When Mg2Hf2Zr in I4/mmm is calculated with v2-sregTM, the calculated band gap is 0.00 eV. When YPdSn2 in P4/nmm is calculated with r2SCAN, the density of states within about 0.2 eV of the Fermi level is 0.490 states/eV per atom. We ran PBEsol on VCrPt2 in P4/mmm (remark: doubtful: the run may have ended in a false, metastable or unconverged electronic or spin state) and found that its formation energy is -0.36 eV/atom. We ran PET-OMat-S (machine-learned potential) on NbFe2Au8 in C2/m and found that its lowest optical phonon at the zone centre (negative if imaginary) is 50.77 cm⁻¹. In the lab, unstrained LiO (P63/mmc) shows a volume of 8.37 Å³/atom (diffraction). We ran PET-MAD-S 1.6 (machine-learned potential) on hexagonal LiO (-1.5% biaxial strain in the (10-10) plane) and found that its volume is 7.7 Å³/atom. When CaHfN2 in Imma (P-1 order) is calculated with TPSS, the density of states within about 0.4 eV of the Fermi level is 0.106 states/eV per atom. When Ni2Cu4Al9 in P-3m1 is calculated with PBEsol, the volume is 14.2 Å³/atom. We ran r2SCAN on HgB2GeO6 in R-3 (-2.25% biaxial strain in the (11-20) plane, other dimensions held) and found that its energy relative to the unstrained cell is 13.25 meV/atom and its mean in-plane stress, positive in tension is -9.248 GPa. We ran PET-OMat-S (machine-learned potential) on Cd3Zn2Se3Te2 in Cm (-0.75% uniaxial strain along [100]) and found that its energy relative to the unstrained cell is 0.317 meV/atom and its uniaxial stress, positive in tension is -0.436 GPa. We ran EAM (force field) on Pd5Ni in C2/m (remark: without LO-TO splitting) and found that its highest zone-center phonon frequency is 225 cm-1. When MnPt3O6 in Cmmm is calculated with PBEsol (remark: not the ground state), the volume is 11.3 Å³/atom. In the lab, CdTe (P63mc) shows a band gap of 1.47 eV (film, UV-Vis absorption). When hexagonal CdTe is calculated with optB88-vdW, the calculated smallest direct gap is 0.474 eV. We ran HSE06+D3(BJ) on CH2ClI in Pna2_1 (-1% biaxial strain in the (001) plane) and found that its mean electron effective mass is 1.24 m_e. We ran PET-MAD-S 1.6 (machine-learned potential) on Cs2TiF2Br2Cl2 in Fmmm and found that its formation energy is -2.53 eV/atom. When Pt2GeSn in Amm2 is calculated with PET-OMat-S (machine-learned potential), the volume is 19.4 Å³/atom. We ran MEAM (force field) on Co5Ni3 in Cmmm and found that its shear modulus (Hill average) is 93.97 GPa, its Young's modulus (Hill average) is 245.1 GPa, its Poisson's ratio (Hill average) is 0.304, its longitudinal speed of sound in a polycrystal is 6.139 km/s, its transverse speed of sound in a polycrystal is 3.256 km/s and its elastic Debye temperature is 486.8 K.